DFT results

Compound; Space group; Case; Method; Remark; Result; experiment
RuNiCl6; -; atomically thin sheet, biaxial in-plane strain ε = +1%; MACE-MPA-0 (machine-learned potential); without LO-TO splitting; maximum zone-center phonon frequency (no LO-TO splitting) 303 cm⁻¹; -
Sr3ZrTiRuO9; P3m1; uniaxial strain ∥ [0001]: -2.4%, transverse dimensions constant; HSE06; doubtful: the run may have ended in a false, metastable or unconverged electronic or spin state; maximum spin magnetic moment on a single atom 1.148 Bohr magnetons; -
Ba2PbTi3O9; P4/mmm; -; PBEsol; -; lowest optical phonon frequency at Γ (imaginary shown as negative) -169.1 cm⁻¹; -
PtPdNiSi6; Imm2; -; r2SCAN; -; volume per atom 15.0 Å³ per atom; -
K2Te; Fm-3m; at 4 GPa; GW (G₀W₀@LDA); -; computed band gap 4.02 eV; -
Ba2TiSi2O8; P4bm; under biaxial strain of -2.25% in the (100) plane; rigid-ion Morse (force field); -; "strain energy 6.129 meV atom⁻¹; ⟨σ_∥⟩ (tension positive) -3.080 GPa"; -
YInAlN3; P3m1; under biaxial strain of -2% in the (0001) plane; B3LYP; -; computed minimum direct band gap 3.315 eV; -
Na3LiZn2S4; Imm2; +0.8% uniaxial strain parallel to [100]; r2SCAN; -; electron effective mass 0.26 m₀; -
Ni2MgSn; Fm-3m; -; PBEsol; -; volume per atom 14.1 Å³ per atom; volume 14.17 Å³/atom (diffraction)
HfZrN2; P-6m2; -; PBEsol; -; "N(E) within ~0.2 eV of E_F 0.258 states/eV per atom; mean Fermi speed 4.799 10⁵ m/s"; -
NaY2Zn8In; Pmm2; -; PBE; -; volume per atom 19.5 Å³ per atom; -
LaN3O9; C2221; -; PBE0@PBE; -; computed minimum direct band gap 3.188 eV; -
In2AlGaSb4; R3m; -; PBE; -; formation energy per atom -0.13 eV/atom; -
WP; P63/mmc; at 2.5 GPa, started as NiAs type; PBEsol; -; "N(E) within ~0.2 eV of E_F 0.369 states/eV per atom; mean Fermi speed 6.947 10⁵ m/s; enthalpy difference with respect to the WC-type structure 66.38 meV atom⁻¹"; -
HfSi5C6; P3m1; -; PET-MAD-S 1.6 (machine-learned potential); -; formation energy per atom -0.24 eV/atom; -
rock-salt GaN; Fm-3m; -4.5% biaxial strain in the (001) plane, other dimensions held; GFN1-xTB (tight binding); -; lowest optical phonon frequency at Γ (imaginary shown as negative) -95.89 cm⁻¹; -
h-BN-type MgO; -; at 12 GPa; rigid-ion Morse (force field); -; lowest optical phonon frequency at Γ (imaginary shown as negative) 263.2 cm⁻¹; -
Mg6ZnS7; R-3m; -; MACE-MPA-0 (machine-learned potential); -; "c44 41.01 GPa; Voigt-Reuss-Hill Poisson ratio ν_VRH 0.248; polycrystalline longitudinal elastic wave velocity v_l 6.647 km s⁻¹; aggregate shear-wave velocity V_S 3.848 km s⁻¹; Debye characteristic temperature from elastic data 489.0 K"; -
FeB-type TiSi; -; +1% uniaxial strain parallel to [010]; PET-OMat-S (machine-learned potential); without LO-TO splitting; maximum zone-center phonon frequency (no LO-TO splitting) 434 cm⁻¹; -
Co9S8; Fm-3m; -3% uniaxial strain along [001]; WC; -; N(E) within ~0.4 eV of E_F 0.414 states/eV per atom; -
KYS2; R-3m; -; PBE; -; "c33 72.42 GPa; c44 24.94 GPa; Voigt-Reuss-Hill Poisson ratio ν_VRH 0.235; polycrystalline longitudinal elastic wave velocity v_l 5.140 km s⁻¹; aggregate shear-wave velocity V_S 3.024 km s⁻¹; Debye characteristic temperature from elastic data 336.0 K"; -
YSc3Al4N8; R-3m; -; PET-MAD-S 1.6+D3(BJ) (machine-learned potential); -; formation energy per atom -1.78 eV/atom; -
BiScAl2O6; I-42m; at 4 GPa; LAK; -; electron effective mass 0.34 m₀; -
PdO; Fm-3m; -; PBE; doubtful: a missing or small moment may come from starting with too little spin, or none; ΔE (vs. P42/mmc phase) 465.4 meV atom⁻¹; -
LaYTe6; -; sheet, +0.75% biaxial strain in its plane; WC; -; N(E) within ~0.2 eV of E_F 0.271 states/eV per atom; -
W2Se3Te; P-3m1; +3.6% shear strain between [1-100] and [11-20]; rVV10; -; computed minimum direct band gap 1.252 eV; -
MgCdCo2O4; P3m1; -; PBE; not the ground state; volume per atom 13.1 Å³ per atom; -
MnFe3; C2/m; +0.75% uniaxial strain along [100]; MACE-MPA-0 (machine-learned potential); -; volume per atom 10.8 Å³ per atom; -
arsenopyrite FeAsS; -; under biaxial strain of +2% in the (100) plane; HSE06; -; computed minimum direct band gap 1.636 eV; unstrained FeAsS (P21/c): band gap 0.78 eV
GaAl; Aem2; -; PBE+D3(BJ); doubtful; mean Fermi speed 6.989 10⁵ m/s; -
MgSnN2; P3m1; at 16 GPa; RPBE; -; computed band gap 0.00 eV; MgSnN2 (alloy, Fm-3m) at ambient pressure: band gap 2.3 eV
In3GaSe4; Cmmm; +3% uniaxial strain along [001]; r2SCAN+rVV10; -; computed band gap 0.00 eV; -